Calculated properties

formula & space group & case & functional & remark & result & observed \\
\hline
VCo3 & Pm-3m & W substituting for V, 1 in 8 & HSE06 & - & density of states within about 0.4 eV of the Fermi level 0.407 states/eV per atom & - \\
AlB2-type NbB$_2$ & - & Y-for-Nb substitution (Y$_{Nb}$), 12.5% Y & EV93 & - & density of states within about 0.4 eV of the Fermi level 0.326 states/eV per atom & - \\
Pt2GeSi & P21/m & neutral N interstitial, 32-atom cell & r2SCAN & - & density of states within about 0.4 eV of the Fermi level 0.239 states/eV per atom & - \\
Zn$_2$AuMg$_5$ & #140 & Hg-for-Au substitution (Hg$_{Au}$), 25% Hg & vdW-DF3-opt1 & - & density of states within about 0.4 eV of the Fermi level 0.326 states/eV per atom & - \\
Ni$_5$Co$_6$Ir & #65 & Pd-for-Co substitution (Pd$_{Co}$) (next to 4 Co, 2 Ir and 6 Ni), 1 in 18 & PBEsol & - & density of states within about 0.4 eV of the Fermi level 1.218 states/eV per atom; spin polarisation near the Fermi level -49.60 %; net spin moment of the cell 39.88 μB; largest spin moment on one atom 1.728 μB & - \\
AlCo$_2$FeC & #10 & - & HISS & doubtful: the cell isn't fully relaxed & density of states within about 0.4 eV of the Fermi level 0.111 states/eV per atom; spin polarisation near the Fermi level 37.68 %; largest spin moment on one atom 2.673 μB & - \\
Ge$_3$Bi$_2$S$_6$ & #160 & neutral S vacancy (V$_{S}$) (site 1 of 6), 33-atom cell & LDA & - & density of states within about 0.4 eV of the Fermi level 0.241 states/eV per atom & - \\
Sc$_4$As$_2$PSe & #123 & - & r2SCAN & - & density of states within about 0.4 eV of the Fermi level 0.244 states/eV per atom; shear modulus (Hill average) 65.25 GPa; Young's modulus (Hill average) 159.4 GPa; energy of mixing from Sc4As3Se and Sc4P3Se in the Pm-3m structure 5.629 meV/atom; Poisson's ratio (Hill average) 0.222; longitudinal speed of sound in a polycrystal 6.320 km/s & - \\
Al$_3$Fe$_2$Si & #227 & Ge-for-Si substitution (Ge$_{Si}$), 1 in 4 & LDA & - & density of states within about 0.4 eV of the Fermi level 0.593 states/eV per atom & - \\
CuBa$_2$O$_3$ & #71 & Pt-for-Cu substitution (Pt$_{Cu}$), 1 in 5 & PBEsol & - & density of states within about 0.4 eV of the Fermi level 0.177 states/eV per atom & - \\
PtSnS$_2$Te$_2$ & #44 & P-for-Te substitution (P$_{Te}$) (next to 2 Pt and 1 Sn), 1 in 8 & HSE06 & - & density of states within about 0.4 eV of the Fermi level 0.112 states/eV per atom & - \\
L10 PtCo & - & - & r2SCAN+rVV10 & - & density of states within about 0.4 eV of the Fermi level 0.822 states/eV per atom; spin polarisation near the Fermi level -63.92 %; largest spin moment on one atom 2.159 μB & ordered moment = 1.7 μB (for Co, on a powder) \\
Ta5NbW3Ru3 & Pm & neutral W vacancy (site 3 of 3), 24-atom cell & PBEsol & doubtful: the average over energy may be far from the value at the Fermi level itself, and can even change the other way & density of states within about 0.4 eV of the Fermi level 0.512 states/eV per atom & - \\
RuNi3Si8 & Fmmm & - & HSE06 & - & density of states within about 0.4 eV of the Fermi level 0.171 states/eV per atom & - \\
MoWTaP$_3$ & #146 & Zr-for-Ta substitution (Zr$_{Ta}$), 1 in 4 & HSE06 & - & density of states within about 0.4 eV of the Fermi level 0.376 states/eV per atom & - \\
Al$_6$Ni$_3$NbTa$_2$ & #8 & - & HISS & - & density of states within about 0.4 eV of the Fermi level 0.428 states/eV per atom & - \\
GaZn$_3$Nb$_2$ & #166 & Sc-for-Nb substitution (Sc$_{Nb}$), 1 in 8 & r2SCAN+SOC & - & density of states within about 0.4 eV of the Fermi level 0.458 states/eV per atom & - \\
Mg6YAg4 & P-6m2 & Au substituting for Mg (4-fold site), 1 in 18 & r2SCAN & - & density of states within about 0.4 eV of the Fermi level 0.395 states/eV per atom & - \\
ZrSc$_3$Ge$_2$C$_2$ & #156 & - & optB88-vdW & - & density of states within about 0.4 eV of the Fermi level 0.295 states/eV per atom & - \\
Co$_2$La & #227 & Rh-for-Co substitution (Rh$_{Co}$), 6.25% Rh & PBEsol & doubtful & density of states within about 0.4 eV of the Fermi level 1.305 states/eV per atom; spin polarisation near the Fermi level -33.74 % & - \\
Mo$_7$Nb$_9$ & #221 & - & HSE06 & - & density of states within about 0.4 eV of the Fermi level 0.635 states/eV per atom & - \\
W$_5$MoTa$_{12}$ & #2 & far pair & LDA & - & density of states within about 0.4 eV of the Fermi level 0.925 states/eV per atom & - \\
CaCuO2 & P4/mmm & Na substituting for Cu, 1 in 8 & PBEsol & - & density of states within about 0.4 eV of the Fermi level 0.167 states/eV per atom & - \\
NiMgSi & #129 & neutral Si antisite on the Mg site (Si$_{Mg}$), 48-atom cell & HSE06 & - & density of states within about 0.4 eV of the Fermi level 0.356 states/eV per atom & - \\
SnPt$_6$Ba$_2$Ge & #12 & neutral Pt self-interstitial (Pt$_{i}$), 30-atom cell & PBEsol & - & density of states within about 0.4 eV of the Fermi level 0.391 states/eV per atom & - \\
K3ZrTa2O9 & P-3m1 & neutral Ta vacancy, 30-atom cell & r2SCAN & - & density of states within about 0.4 eV of the Fermi level 0.344 states/eV per atom & - \\
Sn$_{12}$ScLa$_3$ & #123 & neutral La vacancy (V$_{La}$) (site 1 of 2), 32-atom cell & r2SCAN & - & density of states within about 0.4 eV of the Fermi level 0.510 states/eV per atom & - \\
Pd$_4$Mg$_3$As & #12 & - & rMS-RPBEl & - & density of states within about 0.4 eV of the Fermi level 0.342 states/eV per atom & - \\
Al$_4$Ag$_6$Y & #187 & neutral Ag self-interstitial (Ag$_{i}$), 33-atom cell & PBEsol & - & density of states within about 0.4 eV of the Fermi level 0.284 states/eV per atom & - \\
ordered Mg$_{1.5}$Zn$_{0.5}$Au & #123 & Pt-for-Au substitution (Pt$_{Au}$), 1 in 16 & HSE06 & - & density of states within about 0.4 eV of the Fermi level 0.236 states/eV per atom & - \\
Sn$_2$NiCa$_2$ & #12 & neutral Ni vacancy (V$_{Ni}$), 30-atom cell & optB86b-vdW & - & density of states within about 0.4 eV of the Fermi level 0.563 states/eV per atom & - \\
FeV$_3$Ti$_2$ & #166 & W-for-Ti substitution (W$_{Ti}$), 1 in 8 & optB88-vdW & - & density of states within about 0.4 eV of the Fermi level 0.882 states/eV per atom & - \\